Calculated properties

[r2SCAN meta-GGA] hexagonal RuHf₆Sb₂ (space group No. 189), neutral Sb vacancy, Sb-rich: formation energy = 4.1 eV
[r2SCAN meta-GGA] cubic VCsN₂ (331) surface (space group No. 227) (remark: may be polar): surface energy = 1.3 J/m²
[HSE06 hybrid DFT] rhombohedral C₅₁O (space group No. 146): computed band gap = 1.7 eV
[r2SCAN+rVV10] rhombohedral Ba₇S₃F₈ (space group No. 166): density-of-states mass of the electrons = 2.34 mₑ, density-of-states mass of the holes = 8.28 mₑ, electrons' least distance to the next band, among the states near their edge = 0.14 eV, electron mass in the lightest direction = 0.95 mₑ, electron mass in the heaviest direction = 7.30 mₑ, distance from the electrons' edge to the other spin's = 0.00 eV
[HSE06 hybrid DFT] Pb3TiO8 (space group P2/c): computed band gap = 1.6 eV
[HSE06 hybrid DFT] tetragonal ZnSmAsO (space group No. 129) (remark: 4f levels left out): computed least direct gap = 1.77 eV [lab value: band gap 1.9 eV (optical)]
[r2SCAN, against HSE06's band edges] tetragonal ordered ZnTe₀.₈Se₀.₂ (space group No. 82), Sb at the Te position: defect's acceptor level, above the valence-band top = 0.53 eV, defect's deepest level, from the nearer band edge = 0.53 eV, peak of the defect's emission = 1.56 eV, defect's classical barrier to capture = 5.05 eV
[HSE06 hybrid DFT] monoclinic V₄Sc₂AgKO₁₄ (space group No. 3): volume = 14 Å³ per atom
[r2SCAN+rVV10] Sc2TeI4 (space group C2/m): density = 4.74 g/cm³, energy above competing phases = 49 meV/atom, cohesive energy = 3.78 eV/atom
[r2SCAN meta-GGA] cubic In₂CaO₄ (space group No. 227): density = 5.55 g/cm³, cohesive energy = 4.85 eV/atom
[optB88-vdW] orthorhombic Ta₂BaSe₄ (space group No. 57): formation energy = -1.2 eV per atom
[r2SCANh] MnAlN2 (space group I-42d) (remark: the magnetic order is undecided): net magnetic moment = 0.0 μB per atom
[r2SCAN meta-GGA] triclinic Mo₈Ni₇NaO₃₂ (space group No. 1): largest atomic moment = 1.62 μB, magnetisation = 0.11 T, lead of parallel spins over the best other order = -6 meV per magnetic atom
[HSE06 hybrid DFT] Mg4Zn3O7 (space group C2/m): complexity factor of the electrons in HSE06 = 1, electron mass in HSE06, in the lightest direction = 0.31 mₑ, electron mass in HSE06, in the heaviest direction = 0.32 mₑ, assured complexity factor of the electrons in HSE06 = 1, assured density-of-states mass of the electrons in HSE06 = 0.31 mₑ, least vertical distance from the electrons' band to the next, near its edge, in HSE06, up to 5 eV = 4.05 eV
[PBEsol ΔSCF, scaled to measurement] monoclinic MgCa₅Li₈Si₄N₁₂ (space group No. 12): estimated energy of Ce³⁺'s lowest 4f-5d absorption = 1.79 eV
[r2SCAN meta-GGA] tetragonal ThZn₄Y₂O₄S₅ (001) surface (space group No. 115): surface energy = 0.8 J/m²